According to PBEsol+DMFT, L12 Pt3V has a largest persistent d-electron local moment in the paramagnet of 1.346 μB, a highest instantaneous on-site magnetic moment of the d electrons of 2.216 μB and a quasiparticle mass enhancement of 2.092. At the revTPSS level, orthorhombic Fe3Pd (Immm) shows a formation energy per atom of 0.05 eV per atom. At the r²SCAN+D3(BJ)-ATM level, trigonal Ca6Cl6O2S (P-31m) shows a formation energy per atom of -2.76 eV per atom. At the HSE03 level, monoclinic C3Ta2Zr2 (C2/m) shows a density of states N(E) averaged over approximately EF ± 0.2 eV of 0.262 states/eV per atom. At the DFT-PBEsol level, orthorhombic Co2Mn3Ni7 (Pmmm) (at 4 GPa) shows a longest Mn–X distance (X = first-shell neighbor) of 2.475 Å and a relative change in volume ΔV/V0 of -1.925 %. At the r²SCAN+D3(BJ) level, monoclinic C10H6Ga2F4N4 (C2/m) (+3% uniaxial strain along [001]) (remark: doubtful) shows an electron band mass of 3.66 m₀. At the DFT-PBEsol level, Sr2W3O8 (C2/m) (on the lattice of Sr2V3O8) (remark: doubtful: a missing or small moment may come from starting with too little spin, or none) shows a density of states N(E) averaged over approximately EF ± 0.4 eV of 0.450 states/eV per atom. In experiments on NOTa (P21/c) at ambient pressure, the smallest direct gap is 2.67 eV (powder, optical). At the DFT (LDA) level, beta-NOTa (P2_1/c) (at 15 GPa) shows a calculated smallest direct gap of 1.972 eV. According to DFT-PBEsol, tetragonal Ag4Ba2Ge3In (P-4m2) has a formation energy per atom of -0.33 eV per atom. At the DFT-PBEsol level, trigonal Bi2Se6Sn3 (P-31m) shows a formation energy per atom of -0.35 eV per atom. At the DFT-r2SCAN level, rhombohedral Be2F8Na2Sr (R-3m) (+2.4% shear strain between [11-20] and [1-100]) (remark: doubtful) shows a reciprocal of the direction-averaged inverse hole effective mass of 4.959 m₀. According to DFT-PBEsol, orthorhombic Co2GeNb2Si (Pmc2_1) (at 8 GPa) has a volume of 12.9 Å^3/atom. At the MACE-MPA-0 (machine-learned potential) level, tetragonal Au3TaTe4 (P-42m) (+1% biaxial strain in the (001) plane) (remark: doubtful: it relaxed to a cell whose proportions differ from the given one's by over 8%) shows a volume of 31.7 Å^3/atom. At the DFT-PBEsol level, tetragonal BeTe2Zn (P-4m2) (-0.75% biaxial strain in the (001) plane) shows a calculated band gap of 1.53 eV. According to DFT-PBEsol, hexagonal C2PbSnV4 (P-6m2) (remark: without LO-TO splitting) has a highest optical phonon frequency at Γ of 700 cm^-1. At the SevenNet-l3i5 (machine-learned potential) level, Ce2FeO4 (I4/mmm) (remark: doubtful: it relaxed to a cell whose proportions differ from the given one's by over 8%) shows a volume of 13.9 Å^3/atom.